Calculated properties

| crystal | space group | case | theory | remark | result | expt. |
|---|---|---|---|---|---|---|
| WMoS2Te2 | P3m1, trigonal | - | rev-vdW-DF2 | - | a-axis lattice constant 3.349 Å; unit cell dimension c 13.28 Å | - |
| ordered GaAs0.75P0.25 | P-43m, cubic | S on the P site (S_P), 1 in every 4 substituted | PBE | - | a-axis lattice constant 5.712 Å; avg. dopant–NN distance (4 neighbors) 2.517 Å; per-atom volume change ΔV/V0 1.444 % | - |
| Ba2TiO4 (dibarium titanate) | I4/mmm, tetragonal | - | PBE | - | a-axis lattice constant 4.049 Å; unit cell dimension c 13.48 Å | - |
| InGa2N3 | Cmc21, orthorhombic | - | PBE | - | a-axis lattice constant 10.02 Å; lattice parameter b 5.782 Å; unit cell dimension c 5.400 Å; crystallographic density Dx 6.288 g/cc; average nearest-neighbour interatomic distance 2.006 Å; smallest interatomic separation 1.971 Å | - |
| Co4GeSi3 | R3 | Sn substituting for Ge, 1 in 4 | PBE | - | a-axis lattice constant 6.352 Å; unit cell dimension c 7.890 Å; avg. dopant–NN distance (13 neighbors) 2.662 Å; per-atom volume change ΔV/V0 2.075 % | - |
| Ga2NAs | P3m1, trigonal | C on the N site (C_N), doped with 25% carbon | PBE | - | a-axis lattice constant 3.571 Å; unit cell dimension c 6.231 Å; avg. dopant–NN distance (4 neighbors) 2.054 Å; per-atom volume change ΔV/V0 -1.084 % | - |
| ordered Hf0.4Zr0.6N | C2/m, monoclinic | - | PBEsol | - | a-axis lattice constant 10.66 Å; lattice parameter b 3.197 Å; unit cell dimension c 7.855 Å; crystallographic density Dx 9.995 g/cc; average nearest-neighbour interatomic distance 2.247 Å; conventional unit cell angle β 119.6 deg | - |
| BaAg2TiS4 | I222, orthorhombic | - | r2SCAN | - | a-axis lattice constant 6.552 Å; lattice parameter b 7.206 Å; unit cell dimension c 8.193 Å | - |
| Ti5Si3 | P63/mcm | - | r2SCAN | - | a-axis lattice constant 7.450 Å; unit cell dimension c 5.118 Å | a = 7.456, c = 5.149 Å (polycrystal, 295 K, X-ray diffraction) |
| SiGe | R-3m | - | PBEsol | - | a-axis lattice constant 3.928 Å; unit cell dimension c 19.26 Å; crystallographic density Dx 3.899 g/cc; average nearest-neighbour interatomic distance 2.397 Å; shortest distance between non-H atoms 2.386 Å | - |
| NaYS2 (sodium yttrium sulfide) | R-3m, rhombohedral | - | r2SCAN | - | a-axis lattice constant 3.972 Å; unit cell dimension c 19.82 Å | a = 3.968, c = 19.89 Å (α-NaFeO2 type, X-ray diffraction) |
| PtAs2 (platinum diarsenide) | Pa-3, cubic | Ir on the Pt site (Ir_Pt), 1 in every 8 substituted | r2SCAN | - | a-axis lattice constant 6.002 Å; avg. dopant–NN distance (6 neighbors) 2.471 Å; per-atom volume change ΔV/V0 -0.298 % | - |
| hexagonal tungsten silicide | - | - | PBE | - | a-axis lattice constant 4.615 Å; unit cell dimension c 6.646 Å; crystallographic density Dx 9.754 g/cc; average nearest-neighbour interatomic distance 2.579 Å; smallest interatomic separation 2.573 Å | a = 4.614, c = 6.414 Å (hexagonal), density 10.12 g/cm³ (CrSi2 type (C40), X-ray density) |
| SbOBr3 | C2/m, monoclinic | - | rVV10 | - | a-axis lattice constant 15.75 Å; lattice parameter b 3.932 Å; unit cell dimension c 9.492 Å | - |
| K4SrSe2F2 | P4/mmm, tetragonal | Sb on the Se site (Sb_Se) (4-fold site), doped with 12.5% antimony | PBE+D3(BJ) | - | a-axis lattice constant 4.765 Å; avg. dopant–NN distance (4 neighbors) 3.497 Å | - |
| AuCuSn2 | - | (10-10) film, about 7 Å thick | PBEsol | - | a-axis lattice constant 4.231 Å; lattice parameter b 5.233 Å; average nearest-neighbour interatomic distance 2.634 Å; thickness t measured between outermost atomic centres 5.672 Å | - |
| Fe2CoNi | I4/mmm, tetragonal | - | PBE | - | a-axis lattice constant 3.652 Å; unit cell dimension c 6.814 Å; crystallographic density Dx 8.381 g/cc; average nearest-neighbour interatomic distance 2.497 Å; smallest interatomic separation 2.497 Å | - |
| trigonal elemental selenium | P3221, trigonal | substitutional I (I_Se), 1 in every 27 substituted | PBE+D3(BJ) | - | a-axis lattice constant 4.066 Å; unit cell dimension c 5.227 Å; avg. dopant–NN distance (2 neighbors) 2.961 Å; per-atom volume change ΔV/V0 2.283 % | - |
| ordered Ta0.5Nb0.5N | P-6m2, hexagonal | - | PBEsol | - | a-axis lattice constant 2.931 Å; unit cell dimension c 17.18 Å | - |
| TaP4 | C2/c | - | PBEsol | - | a-axis lattice constant 5.350 Å; lattice parameter b 11.42 Å; unit cell dimension c 5.911 Å; crystallographic density Dx 5.983 g/cc; average nearest-neighbour interatomic distance 2.260 Å; conventional unit cell angle β 110.4 deg | - |
| HfTiGe2Te8 | Cm, monoclinic | - | rVV10 | - | a-axis lattice constant 16.18 Å; lattice parameter b 4.018 Å; unit cell dimension c 11.10 Å | - |
| arsenolamprite (arsenic) | - | - | PBE+D3(BJ) | - | a-axis lattice constant 3.735 Å; lattice parameter b 10.82 Å; unit cell dimension c 4.304 Å | a = 3.64, b = 11.09, c = 4.46 Å (orthorhombic black-phosphorus type, X-ray diffraction, on the paper's own axes) |
| tetragonal zirconium(IV) oxide | - | Nb on the Zr site (Nb_Zr), 12.5% Nb doping, -0.5% biaxial strain in the (001) plane | PBEsol | - | a-axis lattice constant 3.569 Å; unit cell dimension c 5.156 Å; avg. dopant–NN distance (4 neighbors) 1.999 Å; per-atom volume change ΔV/V0 -0.601 % | - |
| InGa6As2Sb5 | R3m, rhombohedral | Se on the Sb site (Se_Sb) (site 2 of 5), doped with 5% selenium | r2SCAN | - | a-axis lattice constant 4.291 Å; unit cell dimension c 73.46 Å; avg. dopant–NN distance (4 neighbors) 2.612 Å; per-atom volume change ΔV/V0 -0.139 % | - |
| MnZnTe2 | - | thin (10-10)-oriented layer, around 11 Å in thickness | PBE | - | a-axis lattice constant 4.118 Å; lattice parameter b 6.622 Å; average nearest-neighbour interatomic distance 2.834 Å; thickness t measured between outermost atomic centres 9.682 Å | - |
| RhSi (rhodium monosilicide) | P21/c, monoclinic | - | PBE | - | a-axis lattice constant 4.608 Å; lattice parameter b 4.596 Å; unit cell dimension c 5.613 Å; crystallographic density Dx 8.093 g/cc; average nearest-neighbour interatomic distance 2.421 Å; conventional unit cell angle β 115.3 deg | a = 4.589, b = 4.573, c = 5.524 Å (powder, on the paper's own axes); RhSi (B20, P213): density 8.5 g/cm³ (X-ray density) |
| gamma-lithium iron dioxide | I41/amd, tetragonal | - | PBE | not the ground state | a-axis lattice constant 4.041 Å; unit cell dimension c 8.362 Å; crystallographic density Dx 4.611 g/cc; average nearest-neighbour interatomic distance 2.005 Å; smallest interatomic separation 1.999 Å | a = 4.057 Å (LiFeO2 type); LiFeO2 (cubic, Fm-3m): density 4.368 g/cm³ (single crystal) |
| Li3Cl2Br | P3m1, trigonal | - | PBE | - | a-axis lattice constant 4.023 Å; unit cell dimension c 19.34 Å | - |
| Zr5SiSb3 | P63/mcm, hexagonal | Sn on the Sb site (Sn_Sb), doped with 8.33% tin | LDA | - | a-axis lattice constant 8.512 Å; unit cell dimension c 5.748 Å; avg. dopant–NN distance (13 neighbors) 3.156 Å; per-atom volume change ΔV/V0 0.091 % | - |
| MgGeO2 | Pm, monoclinic | - | PBEsol | - | a-axis lattice constant 5.324 Å; lattice parameter b 3.153 Å; crystallographic density Dx 3.854 g/cc; average nearest-neighbour interatomic distance 1.907 Å; conventional unit cell angle β 91.10 deg; mean interatomic distance between magnesium and its 3 nearest neighbouring atoms 1.934 Å | - |
| OsAgS3 | R3c, rhombohedral | W on the Os site (W_Os), 1 in every 6 substituted | PBE | - | a-axis lattice constant 6.326 Å; unit cell dimension c 15.91 Å; avg. dopant–NN distance (6 neighbors) 2.430 Å; per-atom volume change ΔV/V0 0.998 % | - |
| GeSi2C2Sn | P3m1, trigonal | - | PBE | - | a-axis lattice constant 3.524 Å; unit cell dimension c 8.818 Å; crystallographic density Dx 4.756 g/cc; average nearest-neighbour interatomic distance 2.003 Å; smallest interatomic separation 1.868 Å | - |